Within a learned potential, harmonic, on a structure that the potential relaxed and DFT didn't, Sr3MgZn3 (Imm2, #44) is found to have a minimum optical mode frequency at Γ from a machine-learning force field (MLFF, imaginary modes negative) of 56 cm-1, a MLIP highest zone-center phonon frequency without the non-analytical correction of 213 cm-1, a lowest phonon frequency at cell-doubling wavevectors from a machine-learning potential (negative if imaginary) of 30 cm-1, a most negative phonon frequency (MLIP, 0 if no imaginary modes) of 0 cm-1, a maximum phonon frequency (machine-learning potential) of 222 cm-1 and a first moment of the normalised phonon DOS from a machine-learned potential of 101 cm-1. Within a learned potential, harmonic, on a structure that the potential relaxed and DFT didn't, ScMg2Au3 (P-3m1, #164) is found to have a minimum optical mode frequency at Γ from a machine-learning force field (MLFF, imaginary modes negative) of 40 cm-1, a MLIP highest zone-center phonon frequency without the non-analytical correction of 260 cm-1, a lowest phonon frequency at cell-doubling wavevectors from a machine-learning potential (negative if imaginary) of 22 cm-1, a most negative phonon frequency (MLIP, 0 if no imaginary modes) of 0 cm-1, a maximum phonon frequency (machine-learning potential) of 276 cm-1 and a first moment of the normalised phonon DOS from a machine-learned potential of 143 cm-1. Sc3AlC4 (Immm, #71) was studied in a learned potential, harmonic, on a structure that the potential relaxed and DFT didn't, where its minimum optical mode frequency at Γ from a machine-learning force field (MLFF, imaginary modes negative) equals 234 cm-1, its MLIP highest zone-center phonon frequency without the non-analytical correction equals 1042 cm-1, its lowest phonon frequency at cell-doubling wavevectors from a machine-learning potential (negative if imaginary) equals 138 cm-1, its most negative phonon frequency (MLIP, 0 if no imaginary modes) equals 0 cm-1, its maximum phonon frequency (machine-learning potential) equals 1042 cm-1 and its first moment of the normalised phonon DOS from a machine-learned potential equals 421 cm-1. Li2ZrWO6 (R3, #146) was studied in a learned potential, harmonic, on a structure that the potential relaxed and DFT didn't, where its minimum optical mode frequency at Γ from a machine-learning force field (MLFF, imaginary modes negative) equals 155 cm-1, its MLIP highest zone-center phonon frequency without the non-analytical correction equals 909 cm-1, its lowest phonon frequency at cell-doubling wavevectors from a machine-learning potential (negative if imaginary) equals 84 cm-1, its most negative phonon frequency (MLIP, 0 if no imaginary modes) equals 0 cm-1, its maximum phonon frequency (machine-learning potential) equals 925 cm-1 and its first moment of the normalised phonon DOS from a machine-learned potential equals 379 cm-1. Within a learned potential, harmonic, on a structure that the potential relaxed and DFT didn't, LuYO2(O2) (Cm, #8) is found to have a minimum optical mode frequency at Γ from a machine-learning force field (MLFF, imaginary modes negative) of 125 cm-1, a MLIP highest zone-center phonon frequency without the non-analytical correction of 922 cm-1, a lowest phonon frequency at cell-doubling wavevectors from a machine-learning potential (negative if imaginary) of 73 cm-1, a most negative phonon frequency (MLIP, 0 if no imaginary modes) of 0 cm-1, a maximum phonon frequency (machine-learning potential) of 922 cm-1 and a first moment of the normalised phonon DOS from a machine-learned potential of 353 cm-1. Sc3SeS2 (P6_3/mmc, #194) was studied in a learned potential, harmonic, on a structure that the potential relaxed and DFT didn't, where its minimum optical mode frequency at Γ from a machine-learning force field (MLFF, imaginary modes negative) equals 76 cm-1, its MLIP highest zone-center phonon frequency without the non-analytical correction equals 342 cm-1, its lowest phonon frequency at cell-doubling wavevectors from a machine-learning potential (negative if imaginary) equals 41 cm-1, its most negative phonon frequency (MLIP, 0 if no imaginary modes) equals 0 cm-1, its maximum phonon frequency (machine-learning potential) equals 346 cm-1 and its first moment of the normalised phonon DOS from a machine-learned potential equals 216 cm-1. ordered Hf0.5Zr2.5Zn2 (P4/mmm, #123) was studied in a learned potential, harmonic, on a structure that the potential relaxed and DFT didn't, where its minimum optical mode frequency at Γ from a machine-learning force field (MLFF, imaginary modes negative) equals 56 cm-1, its MLIP highest zone-center phonon frequency without the non-analytical correction equals 193 cm-1, its lowest phonon frequency at cell-doubling wavevectors from a machine-learning potential (negative if imaginary) equals 29 cm-1, its most negative phonon frequency (MLIP, 0 if no imaginary modes) equals 0 cm-1, its maximum phonon frequency (machine-learning potential) equals 252 cm-1 and its first moment of the normalised phonon DOS from a machine-learned potential equals 144 cm-1. TaTc (Pm-3m, #221) was studied in a learned potential, harmonic, on a structure that the potential relaxed and DFT didn't, where its minimum optical mode frequency at Γ from a machine-learning force field (MLFF, imaginary modes negative) equals 196 cm-1, its MLIP highest zone-center phonon frequency without the non-analytical correction equals 196 cm-1, its lowest phonon frequency at cell-doubling wavevectors from a machine-learning potential (negative if imaginary) equals 110 cm-1, its most negative phonon frequency (MLIP, 0 if no imaginary modes) equals 0 cm-1, its maximum phonon frequency (machine-learning potential) equals 260 cm-1 and its first moment of the normalised phonon DOS from a machine-learned potential equals 184 cm-1. Ni15Sb2As4 (P63cm) (element: Sb) was studied in a learned potential, harmonic, on a structure that the potential relaxed and DFT didn't, where its minimum optical mode frequency at Γ from a machine-learning force field (MLFF, imaginary modes negative) equals 35 cm-1, its MLIP highest zone-center phonon frequency without the non-analytical correction equals 305 cm-1, its lowest phonon frequency at cell-doubling wavevectors from a machine-learning potential (negative if imaginary) equals 26 cm-1, its most negative phonon frequency (MLIP, 0 if no imaginary modes) equals 0 cm-1, its maximum phonon frequency (machine-learning potential) equals 308 cm-1 and its first moment of the normalised phonon DOS from a machine-learned potential equals 174 cm-1. Sr2NiWO6 (I4/m) was studied in a learned potential, harmonic, on a structure that the potential relaxed and DFT didn't, where its minimum optical mode frequency at Γ from a machine-learning force field (MLFF, imaginary modes negative) equals 37 cm-1, its MLIP highest zone-center phonon frequency without the non-analytical correction equals 863 cm-1, its lowest phonon frequency at cell-doubling wavevectors from a machine-learning potential (negative if imaginary) equals 27 cm-1, its most negative phonon frequency (MLIP, 0 if no imaginary modes) equals 0 cm-1, its maximum phonon frequency (machine-learning potential) equals 863 cm-1 and its first moment of the normalised phonon DOS from a machine-learned potential equals 328 cm-1. Experimentally, it has a highest zone-centre phonon of 850 cm⁻¹ (powder, Raman). Within a learned potential, harmonic, on a structure that the potential relaxed and DFT didn't, CoIn2Si2 (C2/m, #12) is found to have a minimum optical mode frequency at Γ from a machine-learning force field (MLFF, imaginary modes negative) of 55 cm-1, a MLIP highest zone-center phonon frequency without the non-analytical correction of 377 cm-1, a lowest phonon frequency at cell-doubling wavevectors from a machine-learning potential (negative if imaginary) of -46 cm-1, a most negative phonon frequency (MLIP, 0 if no imaginary modes) of -46 cm-1 and a maximum phonon frequency (machine-learning potential) of 382 cm-1. Within a learned potential, harmonic, on a structure that the potential relaxed and DFT didn't, BaAu2Sn2 (P4/nmm, #129) is found to have a minimum optical mode frequency at Γ from a machine-learning force field (MLFF, imaginary modes negative) of -15 cm-1, a MLIP highest zone-center phonon frequency without the non-analytical correction of 162 cm-1, a lowest phonon frequency at cell-doubling wavevectors from a machine-learning potential (negative if imaginary) of -20 cm-1, a most negative phonon frequency (MLIP, 0 if no imaginary modes) of -20 cm-1 and a maximum phonon frequency (machine-learning potential) of 167 cm-1. Within a learned potential, harmonic, on a structure that the potential relaxed and DFT didn't, ZrNi4Pt (F-43m, #216) is found to have a minimum optical mode frequency at Γ from a machine-learning force field (MLFF, imaginary modes negative) of 125 cm-1, a MLIP highest zone-center phonon frequency without the non-analytical correction of 387 cm-1, a lowest phonon frequency at cell-doubling wavevectors from a machine-learning potential (negative if imaginary) of 89 cm-1, a most negative phonon frequency (MLIP, 0 if no imaginary modes) of 0 cm-1, a maximum phonon frequency (machine-learning potential) of 387 cm-1 and a first moment of the normalised phonon DOS from a machine-learned potential of 188 cm-1. Na4Mn3Sb2O10 (P-1, #2) was studied in a learned potential, harmonic, on a structure that the potential relaxed and DFT didn't, where its minimum optical mode frequency at Γ from a machine-learning force field (MLFF, imaginary modes negative) equals 54 cm-1, its MLIP highest zone-center phonon frequency without the non-analytical correction equals 656 cm-1, its lowest phonon frequency at cell-doubling wavevectors from a machine-learning potential (negative if imaginary) equals 31 cm-1, its most negative phonon frequency (MLIP, 0 if no imaginary modes) equals 0 cm-1, its maximum phonon frequency (machine-learning potential) equals 683 cm-1 and its first moment of the normalised phonon DOS from a machine-learned potential equals 331 cm-1. Within a learned potential, harmonic, on a structure that the potential relaxed and DFT didn't, Sr3Si4 (Immm, #71) is found to have a minimum optical mode frequency at Γ from a machine-learning force field (MLFF, imaginary modes negative) of -47 cm-1, a MLIP highest zone-center phonon frequency without the non-analytical correction of 424 cm-1, a lowest phonon frequency at cell-doubling wavevectors from a machine-learning potential (negative if imaginary) of -95 cm-1, a most negative phonon frequency (MLIP, 0 if no imaginary modes) of -95 cm-1 and a maximum phonon frequency (machine-learning potential) of 428 cm-1. CaMgF4 (P2_1/c, #14) was studied in a learned potential, harmonic, on a structure that the potential relaxed and DFT didn't, where its minimum optical mode frequency at Γ from a machine-learning force field (MLFF, imaginary modes negative) equals 70 cm-1, its MLIP highest zone-center phonon frequency without the non-analytical correction equals 513 cm-1, its lowest phonon frequency at cell-doubling wavevectors from a machine-learning potential (negative if imaginary) equals 18 cm-1, its most negative phonon frequency (MLIP, 0 if no imaginary modes) equals 0 cm-1, its maximum phonon frequency (machine-learning potential) equals 594 cm-1 and its first moment of the normalised phonon DOS from a machine-learned potential equals 295 cm-1. Within a learned potential, harmonic, on a structure that the potential relaxed and DFT didn't, Y2CuGe3 (Fmmm) is found to have a minimum optical mode frequency at Γ from a machine-learning force field (MLFF, imaginary modes negative) of 46 cm-1, a MLIP highest zone-center phonon frequency without the non-analytical correction of 303 cm-1, a lowest phonon frequency at cell-doubling wavevectors from a machine-learning potential (negative if imaginary) of 53 cm-1, a most negative phonon frequency (MLIP, 0 if no imaginary modes) of 0 cm-1, a maximum phonon frequency (machine-learning potential) of 305 cm-1 and a first moment of the normalised phonon DOS from a machine-learned potential of 158 cm-1. Within a learned potential, harmonic, on a structure that the potential relaxed and DFT didn't, Nb4V2Si5 (Ibam) is found to have a minimum optical mode frequency at Γ from a machine-learning force field (MLFF, imaginary modes negative) of 127 cm-1, a MLIP highest zone-center phonon frequency without the non-analytical correction of 467 cm-1, a lowest phonon frequency at cell-doubling wavevectors from a machine-learning potential (negative if imaginary) of 76 cm-1, a most negative phonon frequency (MLIP, 0 if no imaginary modes) of 0 cm-1, a maximum phonon frequency (machine-learning potential) of 467 cm-1 and a first moment of the normalised phonon DOS from a machine-learned potential of 264 cm-1. Zn3MnS4 (I-42m, #121) was studied in a learned potential, harmonic, on a structure that the potential relaxed and DFT didn't, where its minimum optical mode frequency at Γ from a machine-learning force field (MLFF, imaginary modes negative) equals 89 cm-1, its MLIP highest zone-center phonon frequency without the non-analytical correction equals 339 cm-1, its lowest phonon frequency at cell-doubling wavevectors from a machine-learning potential (negative if imaginary) equals 66 cm-1, its most negative phonon frequency (MLIP, 0 if no imaginary modes) equals 0 cm-1, its maximum phonon frequency (machine-learning potential) equals 359 cm-1 and its first moment of the normalised phonon DOS from a machine-learned potential equals 214 cm-1. Within a learned potential, harmonic, on a structure that the potential relaxed and DFT didn't, Y5Ir4Si10 (P4/mbm, #127) is found to have a minimum optical mode frequency at Γ from a machine-learning force field (MLFF, imaginary modes negative) of 49 cm-1, a MLIP highest zone-center phonon frequency without the non-analytical correction of 448 cm-1, a lowest phonon frequency at cell-doubling wavevectors from a machine-learning potential (negative if imaginary) of 35 cm-1, a most negative phonon frequency (MLIP, 0 if no imaginary modes) of 0 cm-1, a maximum phonon frequency (machine-learning potential) of 457 cm-1 and a first moment of the normalised phonon DOS from a machine-learned potential of 218 cm-1. Within a learned potential, harmonic, on a structure that the potential relaxed and DFT didn't, YSbTe (Pnma) is found to have a minimum optical mode frequency at Γ from a machine-learning force field (MLFF, imaginary modes negative) of 62 cm-1, a MLIP highest zone-center phonon frequency without the non-analytical correction of 206 cm-1, a lowest phonon frequency at cell-doubling wavevectors from a machine-learning potential (negative if imaginary) of 38 cm-1, a most negative phonon frequency (MLIP, 0 if no imaginary modes) of 0 cm-1, a maximum phonon frequency (machine-learning potential) of 206 cm-1 and a first moment of the normalised phonon DOS from a machine-learned potential of 121 cm-1. Within a learned potential, harmonic, on a structure that the potential relaxed and DFT didn't, InGeO3 (P-31m) is found to have a minimum optical mode frequency at Γ from a machine-learning force field (MLFF, imaginary modes negative) of 130 cm-1, a MLIP highest zone-center phonon frequency without the non-analytical correction of 770 cm-1, a lowest phonon frequency at cell-doubling wavevectors from a machine-learning potential (negative if imaginary) of 32 cm-1, a most negative phonon frequency (MLIP, 0 if no imaginary modes) of 0 cm-1, a maximum phonon frequency (machine-learning potential) of 785 cm-1 and a first moment of the normalised phonon DOS from a machine-learned potential of 398 cm-1. V5O12 (P2_1/c, #14) was studied in a learned potential, harmonic, on a structure that the potential relaxed and DFT didn't, where its minimum optical mode frequency at Γ from a machine-learning force field (MLFF, imaginary modes negative) equals 39 cm-1, its MLIP highest zone-center phonon frequency without the non-analytical correction equals 1045 cm-1, its lowest phonon frequency at cell-doubling wavevectors from a machine-learning potential (negative if imaginary) equals 9 cm-1, its most negative phonon frequency (MLIP, 0 if no imaginary modes) equals 0 cm-1, its maximum phonon frequency (machine-learning potential) equals 1046 cm-1 and its first moment of the normalised phonon DOS from a machine-learned potential equals 405 cm-1. V3Ni (Pm-3n) was studied in a learned potential, harmonic, on a structure that the potential relaxed and DFT didn't, where its minimum optical mode frequency at Γ from a machine-learning force field (MLFF, imaginary modes negative) equals 157 cm-1, its MLIP highest zone-center phonon frequency without the non-analytical correction equals 345 cm-1, its lowest phonon frequency at cell-doubling wavevectors from a machine-learning potential (negative if imaginary) equals 113 cm-1, its most negative phonon frequency (MLIP, 0 if no imaginary modes) equals 0 cm-1, its maximum phonon frequency (machine-learning potential) equals 349 cm-1 and its first moment of the normalised phonon DOS from a machine-learned potential equals 210 cm-1. Within a learned potential, harmonic, on a structure that the potential relaxed and DFT didn't, Y4Al2O (I4/mmm) is found to have a minimum optical mode frequency at Γ from a machine-learning force field (MLFF, imaginary modes negative) of 96 cm-1, a MLIP highest zone-center phonon frequency without the non-analytical correction of 459 cm-1, a lowest phonon frequency at cell-doubling wavevectors from a machine-learning potential (negative if imaginary) of 36 cm-1, a most negative phonon frequency (MLIP, 0 if no imaginary modes) of 0 cm-1, a maximum phonon frequency (machine-learning potential) of 484 cm-1 and a first moment of the normalised phonon DOS from a machine-learned potential of 188 cm-1. CuGe2As3 (Cc) was studied in a learned potential, harmonic, on a structure that the potential relaxed and DFT didn't, where its minimum optical mode frequency at Γ from a machine-learning force field (MLFF, imaginary modes negative) equals 55 cm-1, its MLIP highest zone-center phonon frequency without the non-analytical correction equals 292 cm-1, its lowest phonon frequency at cell-doubling wavevectors from a machine-learning potential (negative if imaginary) equals 46 cm-1, its most negative phonon frequency (MLIP, 0 if no imaginary modes) equals 0 cm-1, its maximum phonon frequency (machine-learning potential) equals 296 cm-1 and its first moment of the normalised phonon DOS from a machine-learned potential equals 181 cm-1. Within a learned potential, harmonic, on a structure that the potential relaxed and DFT didn't, CaSb2O6 (P-31m, #162) is found to have a minimum optical mode frequency at Γ from a machine-learning force field (MLFF, imaginary modes negative) of 143 cm-1, a MLIP highest zone-center phonon frequency without the non-analytical correction of 690 cm-1, a lowest phonon frequency at cell-doubling wavevectors from a machine-learning potential (negative if imaginary) of 72 cm-1, a most negative phonon frequency (MLIP, 0 if no imaginary modes) of 0 cm-1, a maximum phonon frequency (machine-learning potential) of 770 cm-1 and a first moment of the normalised phonon DOS from a machine-learned potential of 404 cm-1. Within a learned potential, harmonic, on a structure that the potential relaxed and DFT didn't, YNiC2 (Amm2) (element: Y) is found to have a minimum optical mode frequency at Γ from a machine-learning force field (MLFF, imaginary modes negative) of 203 cm-1, a MLIP highest zone-center phonon frequency without the non-analytical correction of 1361 cm-1, a lowest phonon frequency at cell-doubling wavevectors from a machine-learning potential (negative if imaginary) of 96 cm-1, a most negative phonon frequency (MLIP, 0 if no imaginary modes) of 0 cm-1, a maximum phonon frequency (machine-learning potential) of 1361 cm-1 and a first moment of the normalised phonon DOS from a machine-learned potential of 404 cm-1. rock-salt ScSe (Fm-3m) (at: L) was studied in a learned potential, harmonic, on a structure that the potential relaxed and DFT didn't, where its minimum optical mode frequency at Γ from a machine-learning force field (MLFF, imaginary modes negative) equals 256 cm-1, its MLIP highest zone-center phonon frequency without the non-analytical correction equals 256 cm-1, its lowest phonon frequency at cell-doubling wavevectors from a machine-learning potential (negative if imaginary) equals 58 cm-1, its most negative phonon frequency (MLIP, 0 if no imaginary modes) equals 0 cm-1, its maximum phonon frequency (machine-learning potential) equals 257 cm-1 and its first moment of the normalised phonon DOS from a machine-learned potential equals 165 cm-1. Ca2Cu2Si3 (Cmcm, #63) was studied in a learned potential, harmonic, on a structure that the potential relaxed and DFT didn't, where its minimum optical mode frequency at Γ from a machine-learning force field (MLFF, imaginary modes negative) equals 55 cm-1, its MLIP highest zone-center phonon frequency without the non-analytical correction equals 476 cm-1, its lowest phonon frequency at cell-doubling wavevectors from a machine-learning potential (negative if imaginary) equals 39 cm-1, its most negative phonon frequency (MLIP, 0 if no imaginary modes) equals 0 cm-1, its maximum phonon frequency (machine-learning potential) equals 484 cm-1 and its first moment of the normalised phonon DOS from a machine-learned potential equals 206 cm-1. Mn3WO6 (R-3, #148) was studied in a learned potential, harmonic, on a structure that the potential relaxed and DFT didn't, where its minimum optical mode frequency at Γ from a machine-learning force field (MLFF, imaginary modes negative) equals 68 cm-1, its MLIP highest zone-center phonon frequency without the non-analytical correction equals 813 cm-1, its lowest phonon frequency at cell-doubling wavevectors from a machine-learning potential (negative if imaginary) equals 40 cm-1, its most negative phonon frequency (MLIP, 0 if no imaginary modes) equals 0 cm-1, its maximum phonon frequency (machine-learning potential) equals 814 cm-1 and its first moment of the normalised phonon DOS from a machine-learned potential equals 325 cm-1. Within a learned potential, harmonic, on a structure that the potential relaxed and DFT didn't, TlAlSe2 (I4/mcm, #140) is found to have a minimum optical mode frequency at Γ from a machine-learning force field (MLFF, imaginary modes negative) of 17 cm-1, a MLIP highest zone-center phonon frequency without the non-analytical correction of 414 cm-1, a lowest phonon frequency at cell-doubling wavevectors from a machine-learning potential (negative if imaginary) of 11 cm-1, a most negative phonon frequency (MLIP, 0 if no imaginary modes) of 0 cm-1, a maximum phonon frequency (machine-learning potential) of 420 cm-1 and a first moment of the normalised phonon DOS from a machine-learned potential of 156 cm-1.